[LDA] Al2AsN [P-4m2]: calculated band gap = 0.00 eV
[PBEsol] Ca2SO [P4/mmm] (remark: doubtful: the cell and its end members may not have kept one structure): energy of mixing from CaS and CaO in the Fm-3m structure = 277.8 meV/atom
[PET-OMAD-S (machine-learned potential)] 2H-AgInO2 [P63/mmc]: shear modulus (Hill average) = 30.10 GPa, Young's modulus (Hill average) = 83.37 GPa, elastic constant C11 = 167.8 GPa, elastic constant C12 = 71.49 GPa, elastic constant C13 = 86.69 GPa, elastic constant C33 = 305.1 GPa
[WC] AlCu intermetallic [Pmmn]: density of states within about 0.2 eV of the Fermi level = 0.246 states/eV per atom, mean Fermi velocity = 8.259 10⁵ m/s
[PET-OMAD-S (machine-learned potential)] hexagonal ZnTe [P63mc]: shear modulus (Hill average) = 23.25 GPa, Young's modulus (Hill average) = 60.09 GPa, elastic constant C11 = 81.64 GPa, elastic constant C12 = 36.80 GPa, elastic constant C13 = 25.94 GPa, elastic constant C33 = 93.84 GPa [experimental value: ZnTe (F-43m): shear modulus = 23.4 GPa, Young's modulus = 61.1 GPa]
[LDA] GaAs (gallium arsenide): calculated band gap = 0.51 eV [experimental value: band gap = 1.42 eV (zincblende, 297 K, earlier measurement quoted from literature)]
[PBEsol] B3 ZnO, (001) plane strained biaxially by -2%: volume = 11.7 Å³/atom [experimental value: unstrained ZnO (P63mc): volume = 11.80 Å³/atom (diffraction)]
[PW91] fluorite-type TiH2: density of states within about 0.2 eV of the Fermi level = 0.586 states/eV per atom, mean Fermi velocity = 1.922 10⁵ m/s
[PET-OMAD-S (machine-learned potential)] PtAuCu6 intermetallic [Fm-3m]: transverse speed of sound in a polycrystal = 2.111 km/s, elastic Debye temperature = 304.3 K
[PBEsol] antifluorite Li2Te [Fm-3m], -1.2% [111] uniaxial strain: hole mass (harmonic mean over directions) = 0.447 m_e, energy relative to the unstrained cell = 0.504 meV/atom, uniaxial stress, positive in tension = -0.602 GPa
[PBEsol] Zr2TiN3 (zirconium titanium nitride) [P-3m1]: volume = 11.0 Å³/atom
[PBEsol] GaN (gallium nitride), -2% [0001] uniaxial strain: mean transverse strain = 0.413 %
[MACE-MPA-0 (machine-learned potential)] CaSi2Ge2 [P-3m1]: shear modulus (Hill average) = 12.47 GPa, Young's modulus (Hill average) = 34.81 GPa, elastic constant C11 = 68.59 GPa, elastic constant C12 = 63.14 GPa, elastic constant C13 = 39.16 GPa, elastic constant C33 = 82.95 GPa
[GFN1-xTB (tight binding)] cubic BAs [F-43m], +1.2% uniaxial strain along [111] (remark: without LO-TO splitting): highest zone-center phonon = 699 cm-1 [experimental value: unstrained BAs (zinc blende, F-43m): highest zone-centre phonon = 697.7 cm⁻¹ (single crystal, Raman spectroscopy)]
[r²SCAN] AlB2-type NbB2 [P6/mmm]: elastic constant C13 = 194.0 GPa, elastic constant C33 = 439.1 GPa, elastic constant C44 = 229.0 GPa, Drude plasma energy (mean over directions) = 8.638 eV, Drude plasma energy (in the basal plane) = 8.510 eV, Drude plasma energy (along c) = 8.888 eV
[r²SCAN] InGaBN3 [Imm2]: density = 6.237 g/cm³, mean distance to the nearest neighbour = 1.842 Å, lattice constant a = 3.019 Å, lattice constant b = 3.026 Å, lattice constant c = 13.84 Å, mean distance from the N site to its first shell of neighbours = 1.873 Å
[PBEsol] Cu, under 4.5 GPa: electron-phonon coupling constant λ = 0.112, electrons' mean free path at 300 K = 42.61 nm [experimental value: Cu (Fm-3m) at ambient pressure: electron–phonon coupling constant = 0.13 (average over Fermi surface)]
[PBEsol] Nb: volume = 17.5 Å³/atom [experimental value: volume = 17.98 Å³/atom (diffraction)]
[PBEsol] rock-salt SrS [Fm-3m], at 4 GPa: volume = 25.0 Å³/atom [experimental value: SrS (Fm-3m) at ambient pressure: volume = 27.26 Å³/atom (diffraction)]
[GW (G0W0 from PBE)] half-Heusler LiZnN: calculated band gap = 1.35 eV [experimental value: band gap = 1.98 eV (photoacoustic spectroscopy)]
[r²SCAN] CaMg3O4 [Pm-3m]: formation energy = -2.93 eV/atom
[PBEsol] rock-salt CaSe [Fm-3m], +2.4% biaxial strain in the (001) plane: longitudinal speed of sound in a polycrystal = 4.790 km/s, transverse speed of sound in a polycrystal = 2.906 km/s, elastic Debye temperature = 321.8 K
[PBEsol] B2 ZrRu [Pm-3m], at 2 GPa: resistivity at 300 K = 6.2 μΩ cm
[LDA] GaBPSb [P3m1]: lowest optical phonon at the zone centre (negative if imaginary) = 76.88 cm⁻¹